First-principles data

The (110) surface of Pd3Te (I-4) (14.4 Å film) was studied in HSE03, where its WF equals 4.6 eV. A neutral vacancy on the P sublattice (V_P) in hexagonal Rh6HfSiP3 (P-6, no. 174) (33-atom supercell) was studied in DFT (r2SCAN), where its mean density of states in a window of roughly ±0.4 eV centred on E_F equals 0.471 states/eV per atom. Within HSE12s+SOC, the (11-20) surface of TaNbC2 (R3m) (6.2 Å film) is found to have a mean density of states in a window of roughly ±0.2 eV centred on E_F of 0.302 states/eV per atom. Experiment gives bulk BiSb3Te6 (alloy, R-3m) a band gap of 0.17 eV (FTIR absorption edge). Within hybrid DFT (HSE06), the (010) face of monoclinic BiSb3Te6 (P21/m, no. 11) (t_film = 8.5 Å) is found to have a calculated lowest direct band-gap energy E_dir of 1.092 eV. Within DFT-PBEsol, a (101)-oriented film of PdPt2Fe3 (~10 Å thick ({301} of the parent tetragonal lattice), outermost Pt replaced by Ag) is found to have a total magnetic moment per atom of 1.6 μB/atom. Within r2SCAN+SOC, the (100) face of tetragonal SnLaMg (P4/nmm, no. 129) (t_film = 18.4 Å) is found to have a mean density of states in a window of roughly ±0.2 eV centred on E_F of 0.794 states/eV per atom. The (10-10) surface of Sc2ZnAl3 (P63/mmc) (4.6 Å film) was studied in DFT-PBEsol (remark: doubtful), where its mean density of states in a window of roughly ±0.2 eV centred on E_F equals 0.981 states/eV per atom. Within MS-PBEl, the (10-10) face of trigonal MoTaAs2 (P-3m1, no. 164) (t_film = 5.7 Å) is found to have a mean density of states in a window of roughly ±0.2 eV centred on E_F of 0.786 states/eV per atom.